DFT results

the Bethe-Salpeter equation for an X-ray absorption spectrum (on r²SCAN's bands) gives F6 Ge1 N2 O8 S2 (P2_1/c) a cross-section at the first peak of the N K edge by the Bethe-Salpeter equation of 15.48 Mb.
r2SCAN meta-GGA predicts that Al2 Li4 Nb4 O25 Ti5 (P1) has a shear modulus of 72 GPa and a Young's modulus of 189 GPa.
Measurements on BiB3O6 (C2) find a volume of 11.13 Å³/atom (diffraction). r2SCAN meta-GGA gives orthorhombic bismuth triborate (no spin) a volume of 9 Å³ per atom.
r2SCAN meta-GGA gives Sc4Mo5C9 (P-6m2) a formation energy of -0.4 eV per atom.
G0W0@PBEsol gives Fe8Co3Ni (P4/mmm) (start: PBEsol) a lifetime of electrons at 2 eV by G0W0 from PBEsol of 3.5 fs, an inelastic mean free path of electrons at 2 eV by G0W0 from PBEsol of 1.1 nm, a lifetime of holes at 2 eV by G0W0 from PBEsol of 4.4 fs, an inelastic mean free path of holes at 2 eV by G0W0 from PBEsol of 0.6 nm, an inelastic mean free path of electrons at 5 eV by G0W0 from PBEsol of 1.2 nm and a ratio of majority to minority electrons' paths at 2 eV by G0W0 from PBEsol of 31.0.
In the lab, Al2O3 (R-3c) shows a band gap of 8.8 eV (α (sapphire)). HSE06 hybrid DFT gives α-Al2O3 (R-3c) a calculated band gap of 8.1 eV.
Boltzmann equation in r²SCAN+U predicts that molybdenum(III) oxide (Mo2O3) (R-3c) (temperature: 300, grain: 20) (remark: without scattering by spins) has a mean lattice thermal conductivity at 300 K by the Boltzmann equation in r2SCAN+U of 29.97 W/(m K), a lattice thermal conductivity in its worst direction at 300 K by the Boltzmann equation in r2SCAN+U of 24.45 W/(m K), a ratio of the best direction's lattice thermal conductivity to the worst's at 300 K by the Boltzmann equation in r2SCAN+U of 1.68 and a mean lattice thermal conductivity in r2SCAN+U at 300 K in grains of 20 nm of 7.6 W/(m K).
r2SCAN meta-GGA gives a (0001)-oriented surface of Al1 Ca1 Cu2 (R-3m) a surface energy of 0.9 J/m².
r2SCAN meta-GGA predicts that La1 N2 Ti1 (Pnma) has a shear modulus of 96 GPa and a Young's modulus of 241 GPa.
rev-vdW-DF2 predicts that Au1 Bi1 Pb3 S5 (Cm) has a volume of 25 Å³ per atom.
rev-vdW-DF2 predicts that Be1 C1 N2 (Cc) has a volume of 9 Å³ per atom.
r²SCAN+rVV10, for the best-conducting or the mean polarisation gives Sr2NdO3 (Immm) a photon energy at which transitions between bands give an ε2 of 1 for the best-conducting or the mean polarisation of 4.81 eV and an energy of the lowest plasmon for the best-conducting or the mean polarisation of 2.41 eV.